wurtzite BP, -1.5% uniaxial strain parallel to [11$\bar{2}$0]
functional: r²SCAN
calculated band gap: 1.1 eV
observed: unstrained BP (F-43m): band gap 2.0 eV (300 K)

SiGe [R-3m], -1.5% biaxial strain in the (11-20) plane, other dimensions held
functional: PBE
energy relative to the unstrained cell: 6.115 meV/atom
mean in-plane stress, positive in tension: -3.021 GPa

cubic HfO2 [Fm-3m]
functional: PBEsol
remark: without LO-TO splitting
highest zone-center phonon frequency: 580 cm-1
observed: HfO2 (P21/c): highest zone-centre phonon 773 cm⁻¹ (Raman scattering)

GaP [R$\bar{3}$m, rhombohedral], (11$\bar{2}$0) in-plane biaxial strain of +1%
functional: PBEsol
remark: doubtful
mean electronic relative permittivity: 12.83
long-wavelength refractive index (mean over directions): 3.582
observed: unstrained GaP (F-43m): electronic permittivity 9.11; unstrained GaP (zincblende, F-43m): refractive index 3.32 (at 299792 nm, at 1 THz)

NaNiO2 [Cmcm], spins alternating (001) planes
functional: LDA
largest spin moment on one atom: 0.675 μB
observed: NaNiO2 (monoclinic Jahn-Teller distorted layered structure, C2/m): ordered moment 1 μB (powder, for Ni, neutron diffraction)

InLiCs$_{2}$Cl$_{6}$ [R$\bar{3}$m, rhombohedral]
functional: PBE
volume: 30 Å³/atom
observed: volume 28.02 Å³/atom (diffraction)

V2RuCoSi2 [R-3m], -1.5% biaxial strain in the (0001) plane
functional: PBEsol
density of states within about 0.2 eV of the Fermi level: 0.902 states/eV per atom
energy relative to the unstrained cell: 3.866 meV/atom
mean in-plane stress, positive in tension: -3.045 GPa

Mn$_{3}$B [Cmcm, orthorhombic], at the lattice parameters of Re$_{3}$B
functional: PBE
net magnetic moment: 2.1 μB/atom

Ni$_{2}$Co$_{2}$RuSi$_{10}$ [R3m, rhombohedral], external pressure of 1.5 GPa
functional: PBEsol
volume: 13 Å³/atom

24R-ZnS, (11$\bar{2}$0) in-plane biaxial strain of +1.5%
functional: PBE
volume: 21 Å³/atom
observed: unstrained ZnS (8-layer polytype, P63mc): volume 19.71 Å³/atom (diffraction)

ZrHfGeSiO$_{8}$ [I$\bar{4}$, tetragonal], (001) in-plane biaxial strain of -1.6%
functional: PBE
mean electron effective mass: 1.64 m_e

MoNb$_{3}$Se$_{8}$ [Pmm2, orthorhombic], (010) in-plane biaxial strain of +1.5%
functional: rev-vdW-DF2
longest distance from Mo to its first shell of neighbours: 2.573 Å
strain normal to the (010) plane: -0.841 %

GaY2BN4 [Pm]
functional: HSEsol
calculated band gap: 2.8 eV

fluorite-type CoSi$_{2}$, (001) in-plane biaxial strain of +0.8%
functional: PBEsol
density of states within about 0.2 eV of the Fermi level: 0.343 states/eV per atom
mean Fermi velocity: 7.461 10⁵ m/s
energy relative to the unstrained cell: 1.133 meV/atom
mean in-plane stress, positive in tension: 1.862 GPa

Sn$_{6}$Cu$_{5}$Au [P$\bar{3}$m1, trigonal]
functional: rSCAN
remark: doubtful: it includes the strain energy of another functional's geometry
formation energy: 0.0 eV/atom

NbLi$_{7}$O$_{6}$ [R3, rhombohedral]
functional: PBE0@PBE
calculated smallest direct gap: 6.830 eV